Relaxed structures from a DFT study of InSb (F-43m) with S on 1.56% of the Sb sites (2.3×10²⁰ cm⁻³); periodic array of neutral dopants, at the undoped r2SCAN+rVV10 lattice

They can include metastable forms, forms that only their symmetry keeps from distorting, and reference structures, such as a clean host or a free molecule. Many lattices were held, and may come from another functional.

A doped cell (64 In, 1 S and 63 Sb atoms), relaxed in r2SCAN on the undoped crystal's lattice:
128
Lattice="0 13.0415 13.0415 13.0415 0 13.0415 13.0415 13.0415 0" pbc="T T T"
In 3.242 3.259 0.019
In 9.782 9.8 0.019
Sb 4.888 4.889 1.632
Sb 8.153 8.153 1.632
Sb 1.598 1.616 1.662
Sb 11.426 11.443 1.662
In 6.523 3.261 3.26
In 3.242 6.502 3.261
In 9.78 6.518 3.26
In 6.539 9.8 3.261
In 9.851 13.111 3.33
In 12.972 16.232 3.33
Sb 4.894 1.63 4.891
Sb 1.598 4.858 4.905
Sb 8.151 4.891 4.892
Sb 11.411 8.148 4.891
Sb 4.891 8.151 4.881
Sb 8.183 11.443 4.905
Sb 14.639 11.443 4.876
S 11.411 14.672 4.891
In 6.523 -0.001 6.521
In 3.272 3.263 6.523
In 9.781 3.26 6.521
In 6.518 6.524 6.516
In 13.042 6.518 6.521
In 3.264 9.778 6.516
In 9.778 9.77 6.523
In 16.283 9.8 6.52
In 12.972 13.111 6.451
In 9.851 16.232 6.451
Sb 14.67 8.153 8.149
Sb 11.397 11.443 8.119
Sb 17.93 11.413 8.149
Sb 8.183 14.657 8.119
Sb 14.639 14.686 8.119
Sb 11.426 17.9 8.119
Sb 8.151 1.631 8.151
Sb 4.894 4.893 8.153
Sb 11.41 4.891 8.151
Sb 8.149 8.147 8.153
Sb 1.633 8.155 8.153
Sb 4.887 11.409 8.153
In 9.78 -0.001 9.779
In 13.042 3.261 9.779
In 3.26 6.521 9.781
In 9.786 6.524 9.784
In 16.303 6.522 9.782
In 6.521 9.781 9.781
In 13.04 9.8 9.763
In 19.561 9.78 9.782
In 3.264 13.046 9.784
In 9.778 13.039 9.792
In 16.283 13.043 9.763
In 6.539 16.301 9.763
In 13.044 16.305 9.792
In 19.559 16.297 9.784
In 9.782 19.544 9.763
In 13.037 22.819 9.784
Sb 11.411 1.63 11.408
Sb 8.149 4.893 11.408
Sb 14.67 4.889 11.414
Sb 4.891 8.151 11.411
Sb 11.421 8.151 11.411
Sb 17.932 8.151 11.411
Sb 1.633 11.409 11.408
Sb 8.149 11.409 11.415
Sb 14.67 11.413 11.409
Sb 21.194 11.413 11.414
Sb 4.891 14.681 11.411
Sb 11.411 14.672 11.414
Sb 17.932 14.662 11.411
Sb 8.153 17.93 11.409
Sb 14.674 17.934 11.415
Sb 11.402 21.192 11.411
In 9.778 3.263 13.03
In 6.521 6.521 13.042
In 19.561 6.522 13.04
In 3.26 9.781 13.042
In 9.786 9.778 13.038
In 16.303 9.78 13.04
In 6.518 13.046 13.038
In 13.042 13.041 13.044
In 9.78 16.302 13.044
In 16.305 16.297 13.038
In 13.037 19.565 13.038
In 13.04 6.502 13.06
In 19.581 13.043 13.06
Sb 11.397 4.858 14.704
Sb 14.67 8.149 14.673
Sb 8.149 8.155 14.669
Sb 4.894 11.409 14.669
Sb 11.41 11.411 14.671
Sb 17.934 11.413 14.673
Sb 8.151 14.67 14.671
Sb 14.672 14.673 14.671
Sb 21.225 14.686 14.704
Sb 11.413 17.932 14.671
Sb 17.928 17.934 14.669
Sb 14.674 21.189 14.669
In 9.778 6.532 16.299
In 13.042 9.784 16.301
In 3.272 13.039 16.299
In 9.781 13.042 16.302
In 16.299 13.041 16.301
In 13.041 16.302 16.302
In 19.551 16.305 16.299
In 16.305 19.565 16.306
In 13.044 22.811 16.299
In 19.559 22.819 16.306
Sb 11.411 8.154 17.932
Sb 8.151 11.411 17.931
Sb 14.672 11.411 17.933
Sb 11.411 14.672 17.932
Sb 17.929 14.672 17.932
Sb 14.672 17.932 17.931
Sb 21.225 17.9 17.918
Sb 17.932 21.192 17.941
In 13.044 6.532 19.565
In 9.78 9.784 19.563
In 13.041 13.042 19.562
In 19.551 13.039 19.565
In 16.299 16.302 19.563
In 19.581 19.544 19.561
Sb 11.413 11.411 21.193
Sb 14.672 14.67 21.193
Sb 17.934 17.93 21.191
Sb 21.194 21.19 21.191
In 13.044 13.039 26.072
